Computed values

At the WC level, Ga2CS (I-42d) shows a volume per atom of 16 A^3/atom.

According to hybrid DFT (HSE06), Ti5In (P-62m) (+1% biaxial strain in the (0001) plane) has a volume per atom of 18 A^3/atom.

According to DFT (PBEsol), M'-gadolinium tantalate has a volume per atom of 12 A^3/atom. Measurements on it find a volume of 12.61 Å³/atom (diffraction).

At the TM level, zincblende gallium nitride (+0.75% uniaxial strain along [111]) shows a volume per atom of 11 A^3/atom. In experiments on unstrained GaN (P63mc), the volume is 11.52 Å³/atom (diffraction).

At the DFT (r2SCAN) level, antiferrodistortive strontium titanate shows a volume per atom of 12 A^3/atom. In the lab, SrTiO3 (I4/mcm) shows a volume of 11.84 Å³/atom (diffraction).

According to PET-MAD-S 1.6 (machine-learned potential), SiGe₃ (R3m) has a volume per atom of 22 A^3/atom.

According to DFT (r2SCAN), Ti₂WCu (Fm3̄m) has a volume per atom of 15 A^3/atom.

At the TM level, NiSi₂ (nickel disilicide) (Cmce) shows a volume per atom of 12 A^3/atom. In the lab, NiSi2 (Fm-3m) shows a volume of 13.17 Å³/atom (diffraction).

At the hybrid DFT (HSE06) level, RbIr₂As₂ (I4/mmm) shows a volume per atom of 23 A^3/atom.

At the PET-MAD-S 1.6 (machine-learned potential) level, SrCuZn₂Ga (Imm2) shows a volume per atom of 19 A^3/atom.

According to PET-OMAD-S (machine-learned potential), Zr₃N₄ (zirconium(IV) nitride) (R3̄m) (-1.6% biaxial strain in the (0001) plane) has a volume per atom of 12 A^3/atom. As measured, unstrained Zr3N4 (I-43d) has a volume of 10.94 Å³/atom (diffraction).

According to hybrid DFT (HSE06), Pd₃PtAg₂S₆ (P3̄m1) (at 8 GPa) has a volume per atom of 17 A^3/atom.

At the DFT (r2SCAN) level, YPdCu₂ (Fm3̄m) shows a volume per atom of 16 A^3/atom.

According to DFT (r2SCAN), PbGeSeTe (R3m) has a volume per atom of 29 A^3/atom.

At the DFT (LDA) level, NbTi₂C₂N (P3m1) shows a volume per atom of 10 A^3/atom.

At the MACE-MPA-0 (machine-learned potential) level, Zn2Al (Fm-3m) shows a volume per atom of 18 A^3/atom.

According to PET-OMAD-S (machine-learned potential), Pd₂Au (I4/mmm) has a volume per atom of 15 A^3/atom.

According to HSE03, YIr (P6₃/mmc) (remark: doubtful: it relaxed to a cell whose proportions differ from the given one's by over 8%) has a volume per atom of 22 A^3/atom. When YIr (Pm-3m) is measured, the volume is 19.65 Å³/atom (diffraction).

According to r2SCAN+SOC, CuNb₂Sb₃ (P4̄m2) (+1.5% uniaxial strain along [001]) has a volume per atom of 20 A^3/atom.

According to rVV10, MgPdTe (F-43m) has a volume per atom of 23 A^3/atom.

According to PBEsol+D3(BJ), HgCd₃S₃Se (R3m) has a volume per atom of 25 A^3/atom.

At the hybrid DFT (HSE06) level, Zn₃Y (Pm3̄m) shows a volume per atom of 20 A^3/atom. In experiments on Zn3Y (Pnma), the volume is 18.62 Å³/atom (diffraction).

According to HSEsol, fluorite-type PtSn₂ has a volume per atom of 22 A^3/atom. When it is measured, the volume is 22.19 Å³/atom (diffraction).

At the optB86b-vdW level, hcp platinum (P6₃/mmc) shows a volume per atom of 16 A^3/atom. In the lab, Pt (Fm-3m) shows a volume of 15.09 Å³/atom (diffraction).